First-principles data

## Fe1 Pt1 (space group R-3m), [0001], [1-100] shear strain component = +4.5%
DFT (PBE) results
DOS near EF (about ±0.2 eV): 0.832 states/eV per atom
Fermi-surface average of vF: 4.224 10⁵ m/s
spin polarization near the Fermi level: -54.80 %
maximum site-projected spin moment: 2.934 Bohr magnetons
strain energy Es: 5.827 meV atom⁻¹
shear stress σs: 2.832 GPa
measured: unstrained Fe1 Pt1 (CuAuI type, P4/mmm): ordered moment 2.8 μB (for Fe, 300 K, ordered, moment parallel to c, neutron diffraction)

## Mg2CdZnO4 (space group C2/m), +2% biaxial strain in the (100) plane, other dimensions held
DFT-LDA results
remark: doubtful: it includes the strain energy of another functional's geometry
strain energy Es: 20.31 meV atom⁻¹

## InAlN2 (space group R3m)
BLYP results
heat of formation: -0.6 eV per atom

## As1 Nb3 P2 (space group Imm2), [100] axis strained uniaxially by -1%
DFT (PBE) results
length of lattice vector a: 3.352 angstrom
cell length b: 3.397 angstrom
c: 34.77 angstrom
mass density: 6.974 g/cm³
average nearest-neighbor distance: 2.558 angstrom
minimum first-shell distance around Nb: 2.537 angstrom

## In1 N2 Sc1 (space group P3m1)
PBE0 results
calculated band gap: 3.0 eV

## Bi4Sb2Te9, sheet
DFT (PBEsol) results
hole eff. mass (directional harmonic avg.): 0.481 m0

## Co1 Ni4 Si10 (space group I4/mmm), biaxially strained by +1% in the (001) plane, cell otherwise fixed
GFN1-xTB (tight binding) results
strain energy Es: 2.138 meV atom⁻¹
mean in-plane stress σ∥ (positive = tensile): 2.187 GPa

## As1 Ga5 In1 P5 (space group P3m1), [0001] axis strained uniaxially by -1%
HSE06@PBE results
calculated band gap: 1.6 eV

## Ho3 N4 Y1 (space group Pm-3m)
HSE06+D3(BJ) results
maximum site-projected spin moment: 3.973 Bohr magnetons

## Cd4 Hg2 S1 Se5 (space group P3m1)
r2SCAN meta-GGA results
heat of formation: -0.6 eV per atom

## cobalt(II) selenide (CoSe) (space group P63/mmc), in the CrSe lattice
DFT (PBEsol) results
net spin moment: 0.5 μ_B/atom

## C1 O8 Si2 Sn1 (space group C2)
r2SCAN meta-GGA results
mass density: 3.634 g/cm³
average nearest-neighbor distance: 1.553 angstrom
length of lattice vector a: 6.422 angstrom
cell length b: 6.397 angstrom
c: 7.004 angstrom
∠(a, c) of the conventional cell: 90.45 degrees

## FeMnCdPb (space group P4mm)
WC results
net spin moment: 1.5 μ_B/atom

## Ag2 Al1 Ga1 Se4 (space group I-4)
DFT (PBE) results
volume: 25 A^3/atom

## Al2 Bi1 P1 (space group R3m), in the Al2PSb lattice
DFT (PBEsol) results
bulk modulus B0: 69 GPa

## In2 P1 Sb1 (space group R3m), [0001] axis strained uniaxially by +0.75%
CHGNet 0.3.0 (machine-learned potential) results
strain energy Es: 0.162 meV atom⁻¹
σ (uniaxial, tension positive): 0.225 GPa

## Li2AgSn2 (space group I41/amd)
revTPSS results
remark: doubtful: it includes the strain energy of another functional's geometry
heat of formation: -0.3 eV per atom

## CaMnF4 (space group I4/mcm), +1.2% biaxial strain in the (001) plane
DFT (PBE) results
volume: 14 A^3/atom

## Al1 Re1 (space group P4/mmm), in the MnAl lattice
r2SCAN+rVV10 results
DOS near EF (about ±0.2 eV): 0.978 states/eV per atom
Fermi-surface average of vF: 5.964 10⁵ m/s
elastic stiffness c11: 245.8 GPa
elastic stiffness c12: 381.8 GPa
elastic stiffness c13: 370.5 GPa
elastic stiffness c33: 116.0 GPa

## orthorhombic platinum silicide, under biaxial strain of -2.25% in the (010) plane
MACE-MPA-0 (machine-learned potential) results
volume: 15 A^3/atom
measured: unstrained PtSi (Pnma): volume 14.95 Å³/atom (diffraction)

## Ge1 Ti1 (space group F-43m), in the SnGe lattice
MACE-MPA-0 (machine-learned potential) results
bulk modulus B0: 30 GPa

## 1T-hafnium diselenide (space group P-3m1), under biaxial strain of -3% in the (0001) plane
PBE+D3(BJ) results
(0001) out-of-plane strain: 1.132 %

## LaYGa2O6 (space group P3m1)
HSE06 hybrid DFT results
calculated minimum vertical band gap: 2.675 eV

## diamond-cubic germanium (space group Fd-3m)
AM05 results
volume: 23 A^3/atom
measured: volume 22.64 Å³/atom (298 K, diffraction)

## gallium vanadate (GaVO4) (space group P-421m)
PBE0 results
calculated band gap: 2.7 eV

## Pt1 Sn2 (space group I4/mmm)
PBE+D3(BJ) results
volume: 21 A^3/atom
measured: Pt1 Sn2 (Fm-3m): volume 22.19 Å³/atom (diffraction)

## fluorite-type purple gold, uniaxial ε_[001] = +1.6%, ε⊥ = 0
DFT (PBEsol) results
lowest zone-center optical phonon frequency (negative if imaginary): 221.4 cm^-1

## ZrV3Si4 (space group Pm), on the lattice of ZrTi3Si4
DFT (PBE) results
average nearest-neighbor distance: 2.527 angstrom
mean bond length between the V site and its 7 nearest neighbours: 2.648 angstrom

## Al1 C1 W2 (space group P63/mmc), in the V2AlC lattice
DFT (PBEsol) results
DOS near EF (about ±0.2 eV): 0.482 states/eV per atom

## Ba2 S1 Se1 (space group P4/mmm), under biaxial strain of +3.6% in the (001) plane
DFT (PBEsol) results
strain energy Es: 24.72 meV atom⁻¹
mean in-plane stress σ∥ (positive = tensile): 3.079 GPa

## L12 MnZn3, ferromagnetic (111) planes stacked antiferromagnetically
DFT (PBEsol) results
net spin moment: 0.0 μ_B/atom

## boron phosphide (BP) (space group P63/mmc)
r2SCAN+rVV10 results
remark: doubtful: the gap is so narrow that the bands may be crossed or inverted
calculated minimum vertical band gap: 0.259 eV
measured: BP (F-43m): smallest direct gap 4.25 eV (film, photo- and electroreflectance)